Calculated properties

| Crystal | Space group | System | Theory | Result | experiment |
|---|---|---|---|---|---|
| Ga7As6Bi | I-4m2 | - | r²SCAN | lowest zone-center optical phonon frequency (negative if imaginary) 31.91 cm⁻¹; average κ$_{L}$ at room temperature 14.24 W/(m·K); κ$_{L}$ perpendicular to c at room temperature 17.98 W/(m·K); Tr(κ$_{L}$)/3 at room temperature with zero isotopic mass variance 14.48 W/(m·K) | - |
| Mg3N2 | P63/mmc | - | GGA-PBEsol | lowest zone-center optical phonon frequency (negative if imaginary) 138.0 cm⁻¹; average κ$_{L}$ at room temperature 10.47 W/(m·K); κ$_{L}$ perpendicular to c at room temperature 9.050 W/(m·K); c-axis κ$_{lat}$ at room temperature 13.31 W/(m·K); Tr(κ$_{L}$)/3 at room temperature with zero isotopic mass variance 10.67 W/(m·K) | - |
| wurtzite silicon carbide | - | (11$\bar{2}$0) plane strained biaxially by -1.5% | GGA-PBEsol | lowest zone-center optical phonon frequency (negative if imaginary) 249.0 cm⁻¹; average κ$_{L}$ at room temperature 593.0 W/(m·K); κ$_{L}$ perpendicular to c at room temperature 617.5 W/(m·K); c-axis κ$_{lat}$ at room temperature 543.8 W/(m·K); Tr(κ$_{L}$)/3 at room temperature with zero isotopic mass variance 678.7 W/(m·K) | unstrained SiC (4H, P63mc): thermal conductivity = 345 W/(m K) (single crystal, along c, 300 K, semi-insulating); unstrained SiC (6H, P63mc): thermal conductivity = 4.89 W/(cm K) (anisotropic); unstrained SiC (hexagonal α, P63mc): thermal conductivity = 490 W/(m K) (single crystal, in the basal plane, 298 K) |
| ceria (cerium dioxide) | Fm$\bar{3}$m, cubic | - | GGA-PBEsol | lowest zone-center optical phonon frequency (negative if imaginary) 276.9 cm⁻¹; mean clamped-ion dielectric constant 7.768; zero-frequency electronic refractive index (directional average) 2.787; signed birefringence (n$_{ε}$ − n$_{ω}$) 0.000 | electronic permittivity = 5.31 (single crystal, transmissivity and reflectivity), refractive index = 2.2 (cubic, at 5000 nm) |
| Ga4 N1 P3 | Amm2, orthorhombic | - | r²SCAN | lowest zone-center optical phonon frequency (negative if imaginary) 79.40 cm⁻¹ | - |
| Hf1 O8 Ti1 Zr2 | I$\bar{4}$2m, tetragonal | (001) plane strained biaxially by +1% | GGA-PBEsol | lowest zone-center optical phonon frequency (negative if imaginary) 94.53 cm⁻¹ | - |
| Al1 As3 Ga2 | P3m1, trigonal | (0001) plane strained biaxially by +3.6% | HSE06 | lowest zone-center optical phonon frequency (negative if imaginary) 41.04 cm⁻¹ | - |
| AgBGeO4 | I-4 | - | MACE-MPA-0+D3(BJ) (machine-learned potential) | lowest zone-center optical phonon frequency (negative if imaginary) 85.00 cm⁻¹ | - |
| Sr2Mg3O5 | Immm | +0.8% uniaxial strain along [001] | r²SCAN | lowest zone-center optical phonon frequency (negative if imaginary) -88.64 cm⁻¹; mean clamped-ion dielectric constant 3.435; zero-frequency electronic refractive index (directional average) 1.853 | - |
| Bi6 Ca4 O13 | Amm2, orthorhombic | external pressure of 5 GPa | GGA-PBEsol | lowest zone-center optical phonon frequency (negative if imaginary) 54.05 cm⁻¹ | - |
| As4 Ga3 In2 Sb1 | Cm, monoclinic | - | GFN1-xTB (tight binding) | lowest zone-center optical phonon frequency (negative if imaginary) 21.62 cm⁻¹ | - |
| Al1 Cu1 Ga1 Ti1 | Pmmm, orthorhombic | - | PET-OMAD-S (machine-learned potential) | lowest zone-center optical phonon frequency (negative if imaginary) 131.4 cm⁻¹ | - |
| Al4 Nb1 Ti1 | F$\bar{4}$3m, cubic | - | HSE06 | lowest zone-center optical phonon frequency (negative if imaginary) 117.0 cm⁻¹ | - |
| NiAs-type IrSn | P63/mmc | - | PET-OMat-S (machine-learned potential) | lowest zone-center optical phonon frequency (negative if imaginary) 97.57 cm⁻¹ | - |
| Hf1 S2 Se4 V2 | P3m1, trigonal | - | rVV10 | lowest zone-center optical phonon frequency (negative if imaginary) 22.33 cm⁻¹ | - |
| As4 Ga5 Sb1 | I$\bar{4}$, tetragonal | - | PET-OMat-S (machine-learned potential) | lowest zone-center optical phonon frequency (negative if imaginary) 78.29 cm⁻¹; average κ$_{L}$ at room temperature 18.12 W/(m·K); κ$_{L}$ perpendicular to c at room temperature 18.10 W/(m·K); c-axis κ$_{lat}$ at room temperature 18.16 W/(m·K); Tr(κ$_{L}$)/3 at room temperature with zero isotopic mass variance 18.40 W/(m·K) | - |
| HgZnSSe | R3m | - | GGA-PBEsol | lowest zone-center optical phonon frequency (negative if imaginary) 21.68 cm⁻¹ | - |
| Ag1 Hg1 Li1 Se4 Si1 | I$\bar{4}$, tetragonal | - | GGA-PBEsol | lowest zone-center optical phonon frequency (negative if imaginary) 26.16 cm⁻¹ | - |
| Al5 As1 P4 | I$\bar{4}$m2, tetragonal | external pressure of 2 GPa | GGA-PBEsol | lowest zone-center optical phonon frequency (negative if imaginary) 81.92 cm⁻¹; average κ$_{L}$ at room temperature 39.17 W/(m·K); κ$_{L}$ perpendicular to c at room temperature 45.48 W/(m·K); Tr(κ$_{L}$)/3 at room temperature with zero isotopic mass variance 39.17 W/(m·K) | - |
| Cu3 Mg2 Sb1 | P$\bar{3}$m1, trigonal | - | PET-MAD-S 1.6 (machine-learned potential) | lowest zone-center optical phonon frequency (negative if imaginary) 56.58 cm⁻¹ | - |
| CuBC4N4 | P-43m | -2.4% biaxial strain in the (001) plane, other dimensions held | r²SCAN | lowest zone-center optical phonon frequency (negative if imaginary) 30.22 cm⁻¹; mean clamped-ion dielectric constant 3.235; zero-frequency electronic refractive index (directional average) 1.798; signed birefringence (n$_{ε}$ − n$_{ω}$) 0.019 | - |
| Br4 Cl1 I1 Ti2 | Pm, monoclinic | - | r2SCAN+D3(BJ) | lowest zone-center optical phonon frequency (negative if imaginary) 43.15 cm⁻¹ | - |
| NbReMo2Se8 | Pmm2 | +1.5% biaxial strain in the (010) plane | r2SCAN+rVV10 | lowest zone-center optical phonon frequency (negative if imaginary) 24.78 cm⁻¹ | - |
| CsNbCl6 | R-3m | - | GGA-PBEsol | lowest zone-center optical phonon frequency (negative if imaginary) -28.31 cm⁻¹; mean clamped-ion dielectric constant 3.448; zero-frequency electronic refractive index (directional average) 1.857; signed birefringence (n$_{ε}$ − n$_{ω}$) -0.032 | - |
| Sr$_{2}$NF (strontium nitride fluoride) | R$\bar{3}$m, rhombohedral | - | r²SCAN | lowest zone-center optical phonon frequency (negative if imaginary) 108.4 cm⁻¹; average κ$_{L}$ at room temperature 2.591 W/(m·K); κ$_{L}$ perpendicular to c at room temperature 3.237 W/(m·K); c-axis κ$_{lat}$ at room temperature 1.299 W/(m·K); Tr(κ$_{L}$)/3 at room temperature with zero isotopic mass variance 2.594 W/(m·K) | - |
| Ba1 Bi1 O6 Pt1 | P312, trigonal | ε_[11$\bar{2}$0] = -0.5%, uniaxial | GGA-PBEsol | lowest zone-center optical phonon frequency (negative if imaginary) 89.19 cm⁻¹ | - |
| β-GaS | P63/mmc | - | PET-MAD-S 1.6+D3(BJ) (machine-learned potential) | lowest zone-center optical phonon frequency (negative if imaginary) 23.04 cm⁻¹ | - |
| Ga1 Si2 Y1 | P4/mmm, tetragonal | - | MACE-MPA-0 (machine-learned potential) | lowest zone-center optical phonon frequency (negative if imaginary) -149.4 cm⁻¹ | - |
| Ga3 In1 P1 Sb3 | P3m1, trigonal | cell parameters taken from InGa$_{3}$PAs$_{3}$ | PET-OMAD-S (machine-learned potential) | lowest zone-center optical phonon frequency (negative if imaginary) -26.91 cm⁻¹ | - |
| AgTlTe | Pnma | - | GGA-PBEsol | lowest zone-center optical phonon frequency (negative if imaginary) 24.25 cm⁻¹ | - |
| Mg3Hf3NiPd5 | Cmm2 | at 8 GPa | r²SCAN | lowest zone-center optical phonon frequency (negative if imaginary) 65.71 cm⁻¹ | - |
| V$_{2}$S$_{5}$ (divanadium pentasulfide) | P2$_{1}$/m, monoclinic | - | r2SCAN+D3(BJ) | lowest zone-center optical phonon frequency (negative if imaginary) 74.24 cm⁻¹ | - |